| crystal | symmetry | system | method | remark | result | expt. |
|---|---|---|---|---|---|---|
| MoBO4 | I-4 | - | PET-OMat-S (machine-learned potential) | doubtful: it relaxed to a cell whose proportions differ from the given one's by over 8% | G_Hill 11.48 GPa; aggregate Young's modulus Y (VRH) 28.51 GPa; elastic stiffness constant C11 44.24 GPa; elastic stiffness constant C12 -9.12 GPa; elastic stiffness constant C13 18.16 GPa; elastic stiffness constant C33 30.71 GPa | - |
| Ti2WMoS8 | Pmm2 | - | r2SCAN+rVV10 | - | calculated band gap 0.00 eV | - |
| CdHfO3 | R-3 | using the CaHfO3 cell parameters | MACE-MPA-0 (machine-learned potential) | - | elastic stiffness constant C44 22.41 GPa; Poisson's ratio (Hill) 0.366; v_L (polycrystal) 4.610 km s⁻¹; polycrystalline shear wave velocity 2.118 km s⁻¹; elastic Debye temperature θ_D 296.3 K | - |
| BiTe | P4/mmm | - | MS1 | - | atomic volume 32.8 Å³ per atom | BiTe (P-3m1): volume = 33.89 Å³/atom (diffraction) |
| Ba2TaPt4Si3 | P-4m2 | - | DFT-PBEsol | - | B_0 125 GPa | - |
| SrPbF6 | R-3 | on the lattice of SrSnF6 | DFT-HSE06 | - | calculated lowest direct band-gap energy E_dir 5.992 eV | - |
| La3Cr2N6 | I4/mmm | non-spin-polarized | MS-PBEl | doubtful: it includes the strain energy of another functional's geometry | ΔE vs. ferromagnetic start 207.9 meV per Cr atom | - |
| Pb2RuTaO6 | P4/mmm | 10 GPa | SevenNet-0 (machine-learned potential) | - | atomic volume 12.7 Å³ per atom | - |
| Mg3AsCl3 | Pm | - | DFT-HSE06 | - | heat of formation -1.44 eV per atom | - |
| C2H4N2S2 | P2_1/c | 1 GPa | DFT (LDA) | - | average electron effective mass 1.36 mₑ | - |
| AlB3N2As2 | P-6m2 | - | rev-vdW-DF2 | - | cell length a 3.505 Å; unit-cell parameter c 11.26 Å; crystal density 3.290 g/cm3; mean nearest-neighbor separation 2.027 Å | - |
| C14H18Br2At2N2 | P-1 | +0.75% uniaxial strain along [100] | DFT-r2SCAN | doubtful | m_h* (harmonic average over directions) 3.691 mₑ | - |
| Sc2InGaO6 | R3 | R3 order with 33% unlike pairs | MACE-MPA-0 (machine-learned potential) | - | relative energy vs. the R-3 ordering with 67% heteroatomic pairs -19.66 meV/atom | - |
| Rb5RhSO2 | P4/mmm | - | DD-r2SCANH | - | calculated band gap 3.69 eV | - |
| C8H24Ga2N2 | P2_1/c | - | rVV10 | - | atomic volume 8.7 Å³ per atom | - |
| HfSeI2 | R3m | - | DFT-HSE06 | - | calculated lowest direct band-gap energy E_dir 2.427 eV | - |
| Nb3Mo3PbGe | R3 | - | DFT-r2SCAN | - | cell length a 7.268 Å; unit-cell parameter c 8.923 Å; crystal density 10.33 g/cm3; mean nearest-neighbor separation 2.591 Å; minimum distance from Ge to its nearest neighbors 2.850 Å; distance from Ge to its farthest first-shell neighbor 2.864 Å | - |
| Cs2H2Te | C2/c | +2% biaxial strain in the (010) plane | DFT-r2SCAN | - | ΔE vs. the undeformed cell 0.907 meV/atom; half-trace of the in-plane stress tensor (compression negative) 0.211 GPa | - |
| ZnNiO2 | Pmmm | - | DFT-HSE06 | - | max. atomic spin moment m_s 1.701 μ_B | - |
| Ta3Ir2PdGaAl2 | Amm2 | - | DFT-r2SCAN | - | calculated band gap 0.00 eV | - |
| In2AlPAs2 | Pm | - | r2SCAN+rVV10 | doubtful: it includes the strain energy of another functional's geometry | heat of formation -0.42 eV per atom | - |
| AuSi2 | Pbca | - | optB88-vdW | doubtful: it includes the strain energy of another functional's geometry | heat of formation 0.19 eV per atom | - |
| Pt3Ag5 | Cmmm | - | EAM (force field) | - | G_Hill 43.49 GPa; aggregate Young's modulus Y (VRH) 118.7 GPa; total-energy difference E − E_R-3m 10.57 meV/atom; Poisson's ratio (Hill) 0.365; v_L (polycrystal) 3.698 km s⁻¹; polycrystalline shear wave velocity 1.707 km s⁻¹ | - |
| H4SnNI3 | R3 | - | DFT-PBEsol | - | atomic volume 25.2 Å³ per atom | - |
| Zn3SeTe2 | C222 | (001) in-plane biaxial strain of -0.75% | PBE0 | - | calculated lowest direct band-gap energy E_dir 1.985 eV | - |
| ordered ScGa0.5Al1.5 | R-3m | - | DFT-PBEsol | without LO-TO splitting | highest phonon wavenumber at q = 0 (without LO–TO splitting) 460 cm⁻¹ | - |
| AgI3 | R-3m | 6 GPa | DFT-PBEsol | - | atomic volume 30.8 Å³ per atom | - |
| kesterite Cu2ZnGeTe4 | - | 1.5 GPa | DFT-HSE06 | - | calculated band gap 0.58 eV | - |
| Li2AlGaSSe3 | P1 | - | TM | - | m_h* (harmonic average over directions) 0.602 mₑ | - |
| NiCo2CuSn4 | C2/m | - | PBEsol+DMFT | - | long-time d-shell moment in the paramagnet (maximum over sites) 0.193 μ_B; instantaneous d-shell moment (maximum over sites) 1.373 μ_B; effective mass enhancement 1.315 | - |
| LiCaFeO3 | C2 | - | DFT-r2SCAN | - | heat of formation -2.30 eV per atom | - |
| NiZn2Al | P63/mmc | - | DFT (LDA) | doubtful: it includes the strain energy of another functional's geometry | heat of formation -0.29 eV per atom | - |